Within DFT (PBEsol), the (001) surface of rocksalt GeC [Fm-3m] (4.3 Å film) (remark: doubtful) is found to have an average DOS within approximately ±0.2 eV of the Fermi level of 0.548 states/eV per atom.
3R-MoS2 was studied in CHGNet 0.3.0+D3(BJ) (machine-learned potential), where its volume equals 17.4 Å^3/atom. As measured, MoS2 (R3m) has a volume of 17.73 Å³/atom (diffraction).
MgZnGe2O6 [Cm] was studied in DFT (PBEsol), where its electron band mass equals 0.30 m₀.
Within DFT (PBE), TiAl [P-3m1] is found to have a unit-cell edge length a of 2.955 angstrom and a lattice parameter c of 8.936 angstrom.
Within DFT-LDA, a free-standing 2D crystal of Mo3Se4 [R-3m] (1 layer) is found to have an average DOS within approximately ±0.2 eV of the Fermi level of 0.580 states/eV per atom.
A (11-20) film of MnSb (about 8 Å thick) was studied in DFT (PBEsol), where its E_vac − EF equals 4.35 eV.
Within HSE06@PBE, the (001) surface of SnGeO4 [P2_1/c] (7.5 Å film) is found to have a VBM depth below vacuum of 8.74 eV.
Ga2AlAs3 [Cm] was studied in r2SCAN meta-GGA, where its theoretical energy band gap equals 1.24 eV.
B2 GdAg [Pm-3m] was studied in DFT (PBEsol), where its total magnetic moment per atom equals 3.59 Bohr magnetons per atom.
Ge2SiC [P3m1] was studied in DFT (PBE), where its theoretical energy band gap equals 0.00 eV.
AlIn2GaO6 [R3] was studied in MS2 (remark: doubtful: it includes the strain energy of another functional's geometry), where its E_form equals -2.00 eV atom⁻¹.
Ti substituting for Zr in ZrCl3 [P63/mcm] (1 in 6) was studied in DFT (PBE), where its average DOS within approximately ±0.4 eV of the Fermi level equals 0.257 states/eV per atom, its spin polarisation in the vicinity of the Fermi level equals 39.70 %, its net magnetic moment of the simulation cell (spin only) equals 0.682 μB and its maximum local spin moment equals 0.732 μB.
The (11-20) surface of Ga2NP [P3m1] (5.3 Å film) was studied in DFT (PBE), where its E_vac − E_CBM equals 4.31 eV.
The (110) surface of chalcopyrite BeSiN2 [I-42d] (8.6 Å film) was studied in RPBE, where its E_vac − E_CBM equals 3.35 eV.
Within r2SCAN meta-GGA, B11 TiAg [P4/nmm] is found to have an average DOS within approximately ±0.2 eV of the Fermi level of 0.382 states/eV per atom and an average vF of 4.680 10⁵ m/s.
Within SCAN, Al at the Cd position (AlCd) in spinel CdCr2O4 (1 in 4) (remark: doubtful: it includes the strain energy of another functional's geometry) is found to have a ΔE_sub of -2.30 eV.
The (0001) surface of Fe2O3 [R-3c] (4.4 Å film) was studied in DFT (PBE) (remark: doubtful), where its E_vac − EF equals 3.95 eV. In the lab, the (0001) surface of Fe2O3 (R-3c) shows a work function of 5.4 eV (α, single crystal, (0001) face, polished and annealed).
Within HSE06 hybrid DFT, Gd4LuSc3O12 [P-1] (remark: doubtful: it includes the strain energy of another functional's geometry) is found to have an enthalpy of mixing ΔH_mix from the Pnma end members GdScO3 and GdLuO3 of 6.161 meV per atom.
Co at the Pd position (CoPd) in PdNiSi2 [Pmn2_1] (1 in 8) was studied in DFT (PBEsol), where its ΔE_sub equals -0.34 eV.
Within PET-OMat-S (machine-learned potential), Rb2PdHgI6 [I4/mmm] is found to have a maximum zone-centre vibrational frequency of the computational cell of 191.0 cm⁻¹.
The (010) surface of TiVSi4 [Amm2] (3.5 Å film) was studied in DFT (PBE), where its mean distance to the closest neighbouring atom equals 2.451 angstrom, its extent of the slab's atomic coordinates along the surface normal equals 2.973 angstrom and its minimum interatomic distance equals 2.370 angstrom.
diamond (C) was studied in revPBE, where its Voigt–Reuss–Hill shear modulus equals 519.5 GPa, its Young's modulus (Voigt–Reuss–Hill average) equals 1114 GPa, its elastic stiffness coefficient c11 equals 1056 GPa, its elastic stiffness coefficient c12 equals 123.4 GPa, its elastic stiffness coefficient c44 equals 558.4 GPa and its Poisson's ratio from the Hill-averaged bulk and shear moduli equals 0.072. In the lab, it shows a shear modulus of 530 GPa (diamond), a Young's modulus of 1200 GPa (diamond, 298 K), a C11 of 1079 GPa (single crystal, 300 K), a C12 of 125 GPa (cubic, single crystal), a C44 of 574 GPa (diamond, single crystal, 300 K, inelastic X-ray scattering) and a Poisson's ratio of 0.068 (diamond, from Voigt-averaged single-crystal constants).
Au at the Hg position (AuHg) in HgZnS2 [P6_3mc] (1 in 8) was studied in r2SCAN meta-GGA, where its unit-cell edge length a equals 3.947 angstrom, its lattice parameter c equals 13.26 angstrom, its mean dopant-site bond length (CN = 4) equals 2.459 angstrom and its volumetric strain based on volume per atom equals -1.051 %.
Within DFT (PBEsol), Sb at the Ge position (SbGe) (next to 1 Pb and 3 Si) in PbSiGe2 [R3m] (1 in 14) is found to have an average DOS within approximately ±0.4 eV of the Fermi level of 0.221 states/eV per atom.
Within DFT (PBE), the (111) surface of Cu2O [Pn-3m] (7.5 Å film) is found to have an E_vac − E_CBM of 4.28 eV. In the lab, Cu2O (Pn-3m) shows an electron affinity of 3.1 eV (approximate value).
Within DFT (PBEsol), a neutral Mo vacancy defect (VMo) (next to 2 S, 1 Se and 3 Te) in a sheet of Mo4SeS3Te4 (36-atom cell) (remark: doubtful: the moment doesn't fit the electron count, so bands are partly filled on this k-mesh) is found to have a net magnetic moment of the simulation cell (spin only) of 1.161 μB and a maximum local spin moment of 0.166 μB.
Within r2SCAN meta-GGA, the (10-10) surface of SnGe [P-3m1] (3.7 Å film, hydrogen-capped) is found to have a theoretical energy band gap of 0.59 eV.
The (11-20) surface of ilmenite-type MgSnO3 [R-3] (7.9 Å film) was studied in DFT-LDA (remark: doubtful: it includes the strain energy of another functional's geometry), where its γ_surf equals 1.85 J/m2.
Within GFN1-xTB (tight binding), CuAu-ordered InGaP2 [P-4m2] is found to have an enthalpy of mixing ΔH_mix from the F-43m end members InP and GaP of -126 meV per atom.
Mg4ZnO5 [Immm] was studied in SevenNet-l3i5 (machine-learned potential), where its volume equals 9.8 Å^3/atom.
A free-standing 2D crystal of CdNi2Br6 [C2/m] (2 layers) was studied in DFT-LDA, where its total magnetic moment per atom equals 0.44 Bohr magnetons per atom.
The (010) surface of Li2RuSb2 [Cmcm] (21.0 Å film) was studied in DFT-LDA, where its γ_surf equals 0.25 J/m2.